DFT results

Formula; Symmetry; Theory; Remark; ΔH_f [eV per atom]; lab value
BaMgSi; Pnma; PBEsol; -; -0.4; -
monoclinic TiB3N4; Pm; PET-MAD-S 1.6 (machine-learned potential); -; -1.1; -
trigonal ZrTa2Mo6; P-31m; LAK; -; 0.0; -
tetragonal GeS2; P41212; LDA; -; -0.4; GeS2 (P21/c): formation enthalpy = -125 kJ/mol (at 298 K, by fluorine bomb calorimetry)
Cr3Si; Pm-3n; LDA; -; -0.4; formation enthalpy = -141.5 kJ/mol, or -0.3666 eV/atom (298 K)
trigonal Pd2AuGaSn; P3m1; SCAN; doubtful: it includes the strain energy of another functional's geometry; -0.3; -
trigonal Sr3OSe2; P-3m1; HSE06; -; -2.3; -
tetragonal ZrSi3C4; P-4m2; PBEsol; -; -0.1; -
cubic Pd3InC; Pm-3m; r2SCAN; -; 0.0; -
tetragonal Ag2AuTlTiSe4; P-42m; mBEEF; -; -0.5; -
orthorhombic RuWO5; Amm2; SCAN; doubtful: it includes the strain energy of another functional's geometry; -1.7; -
trigonal Cd4HgZnS6; P3m1; PBEsol; -; -0.6; -
NaTaOCl4; C2; BEEF-vdW; -; -1.9; -
monoclinic CsAlTe2; C2/c; vdW-DF3-opt1; doubtful: it includes the strain energy of another functional's geometry; -0.9; -
orthorhombic AuCu4In2Sn; Pmm2; PBEsol; -; 0.1; -
hexagonal HfAgIn; P63/mmc; HSE06; doubtful: it includes the strain energy of another functional's geometry; -0.1; -
rhombohedral ordered Al0.2Ga0.8P0.8Sb0.2; R3m; PBEsol+D3(BJ); doubtful: it includes the strain energy of another functional's geometry; -0.3; -
Sc6Sn2O; Fm-3m; HSE06; doubtful: it includes the strain energy of another functional's geometry; -1.1; -
orthorhombic IrCoGeSi; Pmn21; r²SCAN+rVV10; -; -0.4; -
trigonal Al3Ga3P4As2; P3m1; PET-OMAD-S (machine-learned potential); -; -0.4; -
orthorhombic ScTa5; Cmmm; PET-OMAD-S (machine-learned potential); -; 0.1; -
monoclinic ordered Hg0.8Zn0.2S0.2Te0.8; Cm; LDA; doubtful: it includes the strain energy of another functional's geometry; -0.2; -
monoclinic Ga2TeS4; C2/m; PET-MAD-S 1.6+D3(BJ) (machine-learned potential); -; -0.6; -
cubic ZnGe2; Fm-3m; optB88-vdW; -; 0.2; -